Q: What does DFT (PBEsol) give for RuRhCo2 (space group P3m1) (biaxially strained by +0.75% in the (0001) plane)?
A: The cell length a is 2.638 Å, the cell parameter along the c axis is 8.128 Å, the crystal density is 10.91 g cm⁻³, the mean distance to the closest neighbouring atom is 2.483 Å, the shortest Co–neighbor distance in the first coordination shell is 2.422 Å and the maximum first-shell Co–neighbour separation r_max is 2.638 Å.

Task: estimate the r2SCAN meta-GGA result for antifluorite K2Te (under 2 GPa pressure).
Answer: cell length a 7.893 Å, crystal density 2.780 g cm⁻³, mean distance to the closest neighbouring atom 3.418 Å, shortest K–neighbor distance in the first coordination shell 3.418 Å, maximum first-shell K–neighbour separation r_max 3.418 Å and volume change -10.38 %
When K2Te (fluorite, Fm-3m) at ambient pressure is measured, a = 8.15 Å (X-ray diffraction) and the density is 2.52 g/cm³ (pycnometric).

Task: estimate the r2SCAN meta-GGA result for thenardite (Na2SO4) (space group Fddd).
Answer: cell length a 5.837 Å, cell parameter along the b axis 9.690 Å, cell parameter along the c axis 12.22 Å, crystal density 2.730 g cm⁻³, mean distance to the closest neighbouring atom 1.718 Å and shortest Na–neighbor distance in the first coordination shell 2.314 Å
As measured, it has a = 5.868, b = 9.829, c = 12.302 Å (diffraction, on the paper's own axes) and a density of 2700 kg/m³ (323 to 373 K).

Q: What does DFT (PBE) give for AlNbO4 (space group Cmmm) (+1% biaxial strain in the (001) plane)?
A: The cell length a is 6.496 Å, the cell parameter along the b axis is 6.651 Å, the cell parameter along the c axis is 2.980 Å, the crystal density is 4.742 g cm⁻³, the mean distance to the closest neighbouring atom is 1.969 Å and the shortest Nb–neighbor distance in the first coordination shell is 1.994 Å.

Task: estimate the PBE+U result for CdCo3O4 (space group R-3c).
Answer: cell length a 8.219 Å and cell parameter along the c axis 9.497 Å

Q: What does DFT (PBEsol) give for Zr2Ta3C5 (space group R-3m) (-3.6% biaxial strain in the (0001) plane)?
A: The cell length a is 3.085 Å, the cell parameter along the c axis is 40.25 Å, the crystal density is 11.79 g cm⁻³, the mean distance to the closest neighbouring atom is 2.214 Å, the shortest Ta–neighbor distance in the first coordination shell is 2.187 Å and the maximum first-shell Ta–neighbour separation r_max is 2.208 Å.

Task: estimate the DFT (PBE) result for orthorhombic GdScO3.
Answer: cell length a 5.783 Å, cell parameter along the b axis 8.025 Å, cell parameter along the c axis 5.517 Å, crystal density 6.491 g cm⁻³, mean distance to the closest neighbouring atom 2.143 Å and shortest Sc–neighbor distance in the first coordination shell 2.101 Å
Experiment gives it a = 5.745, b = 7.931, c = 5.481 Å (orthorhombic perovskite, Pnma setting, powder X-ray diffraction, on the paper's own axes) and a density of 6.638 g/cm³ (perovskite, from unit-cell volume).

Q: What does PBE+D3(BJ) give for ordered Cd0.5Hg0.5BrI (space group Pmm2)?
A: The cell length a is 4.302 Å, the cell parameter along the b axis is 4.311 Å, the cell parameter along the c axis is 11.85 Å, the crystal density is 5.493 g cm⁻³ and the mean distance to the closest neighbouring atom is 2.720 Å.